Calculated properties

## HfPtSe<sub>10</sub>, two-dimensional crystal
DFT-HSE06 results
calculated bandgap energy: 0.00 eV

## CuMn<sub>2</sub>InTe<sub>4</sub> [I-42m]
DFT-HSE06 results
calculated bandgap energy: 1.74 eV

## MgZn<sub>2</sub>S<sub>2</sub>Se [Imm2]
HSE06@PBE results
calculated bandgap energy: 3.15 eV

## CdZn<sub>2</sub> [P6/mmm]
DFT-PBEsol results
calculated bandgap energy: 0.00 eV

## LiIrGa<sub>2</sub> [Fm-3m], -1.5% biaxial strain in the (001) plane
vdW-DF-C09 results
calculated bandgap energy: 0.00 eV
expt.: unstrained LiIrGa2 (Fm-3m): band gap = 0 eV (a metal, no gap)

## GeTiO<sub>4</sub> [Pmmm], on the lattice of GeSiO4
DFT-r2SCAN results
calculated bandgap energy: 2.28 eV

## ScPb<sub>2</sub>NbO<sub>6</sub> [P4/mmm]
DFT-PBEsol results
calculated bandgap energy: 1.39 eV
expt.: ScPb2NbO6 (alloy, Pm-3m): band gap = 3.2 eV (optical absorption edge)

## V2TaNbO8 [Immm]
DFT-PBEsol results
calculated bandgap energy: 0.00 eV

## antifluorite Rb2S [Fm-3m], at 1.5 GPa
optB88-vdW results
calculated bandgap energy: 2.04 eV

## Ge4Te3S, sheet, +2.4% biaxial strain in its plane
PBE0@PBE results
calculated bandgap energy: 2.14 eV

## MoRh [R-3m], -1% biaxial strain in the (0001) plane
PBE+SOC results
calculated bandgap energy: 0.00 eV
expt.: unstrained MoRh (phase not stated): band gap = 0 eV (a metal, no gap)

## KAg<sub>2</sub>SbS<sub>4</sub> [I-42m]
PBE+SOC results
calculated bandgap energy: 0.50 eV

## HfSeTe, two-dimensional crystal
DFT (LDA) results
calculated bandgap energy: 0.00 eV

## Mg6CdFeO8 [P4/mmm]
DFT-PBE results
calculated bandgap energy: 0.00 eV

## BaTiO3 [Amm2]
DFT-HSE06 results
calculated bandgap energy: 3.82 eV
expt.: BaTiO3 (P4mm): band gap = 3.1 eV (single crystal)

## MoSeTe [R3m], +3% shear strain between [1-100] and [0001]
LDA (VWN) results
calculated bandgap energy: 0.53 eV

## ordered Zr<sub>0.25</sub>Ti<sub>0.75</sub>O<sub>2</sub> [C222], +1.5% uniaxial strain along [010]
r2SCANh results
calculated bandgap energy: 3.52 eV

## ZrGeO<sub>4</sub> [Cmmm]
GLLB-SC results
calculated bandgap energy: 3.67 eV

## TaWMo [Fmm2], +0.8% biaxial strain in the (001) plane
DFT-PBEsol results
calculated bandgap energy: 0.00 eV

## BaZn2As2 [Pnma], +1.5% uniaxial strain along [100]
DFT (LDA) results
remark: doubtful: the gap is so narrow that the bands may be crossed or inverted
calculated bandgap energy: 0.10 eV
expt.: unstrained BaZn2As2 (tetragonal ThCr2Si2-type (beta), I4/mmm): band gap = 0.23 eV (ceramic, four-probe dc conductivity)

## ZnGe<sub>2</sub>Sn<sub>3</sub>O<sub>6</sub> [P4mm]
HSE06@PBE results
calculated bandgap energy: 2.15 eV

## ScGaAl<sub>2</sub>N<sub>4</sub> [Pm], +4.5% biaxial strain in the (010) plane, other dimensions held
DFT-HSE06 results
calculated bandgap energy: 3.78 eV

## 2H-Si<sub>0.5</sub>Ge<sub>0.5</sub>, -2.25% uniaxial strain along [1-100]
DFT-PBEsol results
calculated bandgap energy: 0.00 eV
expt.: Si0.5Ge0.5 (alloy, amorphous): optical gap = 1.45 eV (film, hydrogenated a-Si,Ge:H, about 50 at.% Ge, glow discharge, Tauc plot)

## KYS<sub>2</sub> [R-3m], +0.5% uniaxial strain along [11-20]
WC results
calculated bandgap energy: 2.14 eV
expt.: KYS2 (R-3m): optical gap = 4.01 eV (at room temperature, from photoluminescence excitation spectra, on an Eu-doped single crystal)

## FeCo2Ni [P4/mmm], +1% biaxial strain in the (100) plane, other dimensions held
revTPSS results
calculated bandgap energy: 0.00 eV

## beta-InSe, +1.6% biaxial strain in the (0001) plane, other dimensions held
HSE06@PBE results
calculated bandgap energy: 0.72 eV
expt.: unstrained InSe (P63/mmc): band gap = 1.28 eV

## WMo<sub>2</sub>S<sub>4</sub>Se<sub>2</sub> [P3m1], +0.75% uniaxial strain along [1-100]
PBE0@PBE results
calculated bandgap energy: 1.78 eV

## ordered Cd<sub>0.8</sub>Hg<sub>0.2</sub>S [Cm]
DFT (LDA) results
calculated bandgap energy: 0.47 eV

## Sn<sub>2</sub>ScTaO<sub>6</sub> [Fm-3m], at 5 GPa
DFT-PBEsol results
calculated bandgap energy: 1.75 eV

## Pb<sub>2</sub>ZrTiO<sub>6</sub> [P4/mmm]
DFT-PBE results
calculated bandgap energy: 2.29 eV

## In<sub>2</sub>ScAlO<sub>6</sub> [I4/m], at 4 GPa
DFT-r2SCAN results
calculated bandgap energy: 1.01 eV

## cubic LaAlO<sub>3</sub>, +1.6% biaxial strain in the (001) plane
GW (G₀W₀@PBE) results
calculated bandgap energy: 4.32 eV
expt.: unstrained LaAlO3 (perovskite, R-3c): band gap = 5.6 eV